At the DFT (PBE) level, orthorhombic MnCoGe shows a lattice constant a of 5.827 Å, a lattice constant b of 3.784 Å and a lattice constant c of 7.074 Å. As measured, it has a = 5.919, b = 3.813, c = 7.062 Å (1.2 K, neutron powder diffraction, on the paper's own axes). According to DFT (PBE), the Sr-Sc-Cu compound SrScCu10 (P6/mmm) (+3% strain applied along the [0001] axis) has a lattice constant a of 5.039 Å, a lattice constant c of 8.448 Å, a density of 6.865 g/cm³, a mean distance to the nearest neighbour of 2.600 Å, a shortest distance from Sr to its first shell of neighbours of 2.909 Å and a longest distance from Sr to its first shell of neighbours of 3.317 Å. At the DFT (PBEsol) level, Ba4Mg2In2Si3Ge (Fmm2) (+1% uniaxial strain along [001]) shows a lattice constant a of 9.117 Å, a lattice constant b of 9.860 Å, a lattice constant c of 15.98 Å, a density of 4.551 g/cm³, a mean distance to the nearest neighbour of 2.947 Å and a shortest distance from Ba to its first shell of neighbours of 3.581 Å. According to DFT (PBEsol), hafnium zirconium niobium oxide (Hf2ZrNbO8) (Pmm2) ((001)-plane biaxial strain: -2%) has a lattice constant a of 3.484 Å, a lattice constant b of 3.485 Å, a lattice constant c of 10.30 Å, a density of 8.884 g/cm³, a mean distance to the nearest neighbour of 2.037 Å and a shortest distance from O to its first shell of neighbours of 2.017 Å. According to PBE+D3(BJ), Bi2TeSe (P3m1) has a lattice constant a of 4.319 Å, a lattice constant c of 23.25 Å, a density of 8.284 g/cm³ and a mean distance to the nearest neighbour of 3.029 Å. According to DFT (PBE), the Ni-Zn-Ga compound Ni2ZnGa (Pmm2) (+0.75% strain applied along the [001] axis) has a lattice constant a of 2.880 Å, a lattice constant b of 5.834 Å, a lattice constant c of 8.766 Å, a density of 8.539 g/cm³, a mean distance to the nearest neighbour of 2.498 Å and a shortest distance from Ga to its first shell of neighbours of 2.478 Å. According to r2SCAN meta-GGA, the Nb-Mo-Al compound Nb3Mo3Al2 (Pmm2) (-0.8% strain applied along the [100] axis) has a lattice constant a of 5.018 Å, a lattice constant b of 5.079 Å, a lattice constant c of 5.065 Å, a density of 7.982 g/cm³, a mean distance to the nearest neighbour of 2.583 Å and a shortest distance from Al to its first shell of neighbours of 2.805 Å. At the DFT (PBE) level, an ultrathin sheet of W2Se3Te shows a lattice constant a of 3.380 Å, a lattice constant b of 5.842 Å, a mean distance to the nearest neighbour of 2.580 Å, a height between the outermost atoms of 3.571 Å, a shortest distance from W to its first shell of neighbours of 2.544 Å and a longest distance from W to its first shell of neighbours of 2.732 Å.